DFT results

Si5CGe4 (space group R3m, rhombohedral), -2% uniaxial strain along [0001] by OFR2 → calculated band gap 0.00 eV
ordered Si0.5Ge0.125Sn0.375 (space group Amm2, orthorhombic) by MACE-MPA-0 (machine-learned potential) (remark: without LO-TO splitting) → highest zone-center phonon frequency 388 cm-1
Ba2Bi2O2Te3 (space group C2/m, monoclinic), on the lattice of Ba2Bi2O2Se3 by HSE → calculated smallest direct gap 1.710 eV
Ti2ZnGe3 (space group Amm2, orthorhombic), -1% biaxial strain in the (100) plane by r²SCAN → lowest optical phonon at the zone centre (negative if imaginary) 92.90 cm⁻¹
LaAu5 (space group P6/mmm, hexagonal) by HSE → bulk modulus 114 GPa
Ag3VTe4 (space group P-43m), +1% biaxial strain in the (110) plane by HSE → volume 34.6 Å³/atom
RbMg4P2As (space group P4/mmm, tetragonal), +2.4% uniaxial strain along [100] by PET-OMat-S+D3(BJ) (machine-learned potential) → energy relative to the unstrained cell 3.625 meV/atom, uniaxial stress, positive in tension 2.006 GPa
CuGaBr4 (space group C2, monoclinic) by GGA-PBEsol → mean electronic relative permittivity 4.133, long-wavelength refractive index (mean over directions) 2.033
LaBiAl2O6 (space group Imm2, orthorhombic) by HSE → calculated smallest direct gap 5.014 eV
ordered Mg0.5Hg0.5S (space group Pmc21, orthorhombic) by HSEsol → hole mass (harmonic mean over directions) 0.560 m_e
K2ThPbSeS3 (space group Pm, monoclinic) by PBEsol+SOC (remark: doubtful: it includes the strain energy of another functional's geometry) → formation energy -1.35 eV/atom
ZrPtS3Te (space group P3m1, trigonal), -1% biaxial strain in the (0001) plane by r²SCAN+rVV10+SOC → energy relative to the unstrained cell 2.406 meV/atom, mean in-plane stress, positive in tension -1.630 GPa
Tl2BaPtO4 (space group I-4m2, tetragonal) by MACE-MPA-0 (machine-learned potential) → lowest optical phonon at the zone centre (negative if imaginary) -92.50 cm⁻¹
rhombohedral double perovskite Ba2BiTaO6, +2% biaxial strain in the (10-10) plane, other dimensions held by HSE (remark: doubtful: the cells may differ in a second way, such as a distortion that only some of them made, so their differences needn't come from the stated change) → calculated smallest direct gap 3.667 eV; vs measured: Ba2BiTaO6 (R-3): band gap 3.2 eV (film, 40 nm, optical absorption)
CdLaCuGa2 (space group I-4m2, tetragonal) by MACE-MPA-0 (machine-learned potential) → lowest optical phonon at the zone centre (negative if imaginary) 45.88 cm⁻¹
ZrIr2Fe (space group P4/mmm, tetragonal) by MS-B86bl → density of states within about 0.4 eV of the Fermi level 0.775 states/eV per atom, spin polarisation near the Fermi level -16.18 %, largest spin moment on one atom 1.966 μB